{"formula": "(010) orthorhombic titanium dioxide surface", "sg": "Pnma, no. 62", "case": "5.5 Å film", "xc": "HSE06 hybrid DFT", "electron affinity (EA) [eV]": 3.7, "expt.": "TiO2 (phase not stated): electron affinity 3.9 eV"}
{"formula": "(100) orthorhombic ordered Ta0.5Nb0.5N surface", "sg": "Imm2, no. 44", "case": "8.7 Å film", "xc": "optB88-vdW", "remark": "doubtful: it includes the strain energy of another functional's geometry", "γ_surf [J/m2]": 3.6}
{"formula": "(100) orthorhombic HfSnO4 surface", "sg": "Cmmm, no. 65", "case": "10.2 Å film", "xc": "r2SCAN meta-GGA", "calculated E_g (direct) [eV]": 1.780}
{"formula": "trigonal hafnium diselenide", "sg": "P-3m1, no. 164", "case": "under -1% of biaxial strain in the (0001) plane", "xc": "PBE+D3(BJ)", "a-axis lattice constant [Å]": 3.678, "c-axis length [Å]": 6.157, "expt.": "unstrained HfSe2 (CdI2 type, P-3m1): a = 3.748 Å"}
{"formula": "Mo3WS12", "sg": "P4", "xc": "TPSS", "calculated band gap E_g [eV]": 0.9}
{"formula": "monoclinic MgZn2S3", "sg": "Cm, no. 8", "xc": "DFT-LDA", "shortest interatomic distance [Å]": 2.277}
{"formula": "β-germanium nitride", "sg": "P63/m, no. 176", "case": "neutral O at an interstitial site, 28-atom cell, Ge-rich", "xc": "PBEsol+D3", "remark": "doubtful: it includes the strain energy of another functional's geometry", "defect formation enthalpy ΔH_f [eV]": 0.8}
{"formula": "AlCu", "sg": "P4/mmm", "case": "neutral Cu vacancy, 32-atom cell", "xc": "r²SCAN+rVV10", "electronic DOS in a window of about ±0.4 eV centered on the Fermi energy [states/eV per atom]": 0.265}
{"formula": "(101) L10 NiFe surface", "sg": "P4/mmm, no. 123", "case": "4.1 Å film", "xc": "r2SCAN meta-GGA", "remark": "doubtful: it includes the strain energy of another functional's geometry", "γ_surf [J/m2]": 2.3}
{"formula": "(110) B2 CoFe surface", "case": "8.0 Å film", "xc": "r2SCAN meta-GGA", "remark": "doubtful: it includes the strain energy of another functional's geometry", "γ_surf [J/m2]": 2.6}
{"formula": "B3 aluminum phosphide", "xc": "DFT-LDA", "atomic volume [Å³ per atom]": 20}
{"formula": "TiOHCl", "sg": "Pmm2", "case": "Te substituting for Cl, 12.5% Te", "xc": "DFT (PBEsol)", "electronic DOS in a window of about ±0.4 eV centered on the Fermi energy [states/eV per atom]": 0.472, "near-E_F spin polarization [%]": 12.90, "net μ_spin per cell [μB]": 7.315, "largest local magnetic moment (spin contribution) [μB]": 0.945}
{"formula": "hexagonal LuSc7Te", "sg": "P-6, no. 174", "xc": "SevenNet-0 (machine-learned potential)", "B_0 [GPa]": 63}
{"formula": "orthorhombic Ag2CuSn", "sg": "Pmm2, no. 25", "xc": "revPBE", "electronic DOS in a window of about ±0.4 eV centered on the Fermi energy [states/eV per atom]": 0.274}
{"formula": "(010) wolframite-type magnesium tungstate surface", "sg": "P2/c, no. 13", "case": "11.5 Å film", "xc": "r2SCAN meta-GGA", "electron affinity (EA) [eV]": 3.3}
{"formula": "(101) CuAl2-type Zr2Ni surface", "case": "8.0 Å film", "xc": "DFT (PBEsol)", "work function φ [eV]": 3.6}
{"formula": "SrCaSbI", "sg": "P4/mmm", "case": "(110) surface, 6.6 Å film", "xc": "PET-MAD-S 1.6+D3(BJ) (machine-learned potential)", "γ_surf [J/m2]": 0.4}
{"formula": "tetragonal AlSi2TaO8", "sg": "I-4m2, no. 119", "xc": "SevenNet-0 (machine-learned potential)", "enthalpy of formation [eV/atom]": -2.7}
{"formula": "alpha-yttrium trialuminide", "xc": "DFT (PBE)", "electronic DOS in a window of about ±0.4 eV centered on the Fermi energy [states/eV per atom]": 0.332}
{"formula": "LiNbO2", "sg": "P63/mmc", "case": "F substituting for O, 1 in 16", "xc": "DFT-LDA", "remark": "doubtful", "calculated widest band gap in the vicinity of the Fermi level [eV]": 0.538}
{"formula": "rutile iridium oxide", "case": "P substitutional on O, 1 in 16", "xc": "revPBE", "electronic DOS in a window of about ±0.4 eV centered on the Fermi energy [states/eV per atom]": 0.482}
{"formula": "tetragonal Ba2CuScO4", "sg": "P4/mmm, no. 123", "case": "neutral vacancy on the Cu sublattice, 32-atom cell, from the pure elements", "xc": "DFT (PBE)", "remark": "doubtful: it includes the strain energy of another functional's geometry", "defect formation enthalpy ΔH_f [eV]": 2.0}
{"formula": "(11-20) trigonal ScCuS2 surface", "sg": "P3m1, no. 156", "case": "3.7 Å film", "xc": "DFT (PBEsol)", "electron affinity (EA) [eV]": 3.8}
{"formula": "(11-20) rhombohedral LiAgCl2 surface", "sg": "R3m, no. 160", "case": "4.0 Å film", "xc": "vdW-DF-cx", "valence band maximum below the vacuum level [eV]": 6.5}
{"formula": "wurtzite BP", "sg": "P63mc", "case": "neutral P vacancy, 48-atom cell", "xc": "HSEsol", "calculated widest band gap in the vicinity of the Fermi level [eV]": 1.032, "calculated energy of the lowest unoccupied state relative to the highest occupied state [eV]": 0.540, "net μ_spin per cell [μB]": 1, "largest local magnetic moment (spin contribution) [μB]": 0.302, "expt.": "undoped BP (F-43m): band gap 2.0 eV (298 K)"}
{"formula": "orthorhombic lanthanum tritelluride", "sg": "Cmcm, no. 63", "xc": "PBE+D3(BJ)", "atomic volume [Å³ per atom]": 31}
{"formula": "AlB2P2As", "sg": "Imm2", "case": "Sn substituting for Al, 1 in 5", "xc": "DFT (PBEsol)", "calculated energy of the lowest unoccupied state relative to the highest occupied state [eV]": 0.000}
{"formula": "(110) cubic AgPb surface", "sg": "Pm-3m, no. 221", "case": "12.9 Å film", "xc": "DFT (PBE)", "γ_surf [J/m2]": 0.4}
{"formula": "monoclinic InGaAl4N6", "sg": "Cm, no. 8", "xc": "PET-OMat-S (machine-learned potential)", "B_0 [GPa]": 173}
{"formula": "monoclinic H4CdZnO4", "sg": "P2/m, no. 10", "case": "free-standing 2D crystal, 1 layer", "xc": "r2SCAN meta-GGA", "valence band maximum below the vacuum level [eV]": 4.3}
{"formula": "(100) tetragonal hafnia surface", "case": "3.6 Å film", "xc": "DFT-LDA", "calculated band gap E_g [eV]": 3.8, "expt.": "bulk HfO2 (P21/c): band gap 5.9 eV"}
{"formula": "rhombohedral GaBAs2", "sg": "R3m, no. 160", "case": "neutral antisite As on the B sublattice, 28-atom cell", "xc": "r2SCAN meta-GGA", "mean radial displacement of the defect's first coordination shell (positive outward) [Å]": 0.353, "greatest distance moved by any host atom [Å]": 0.439}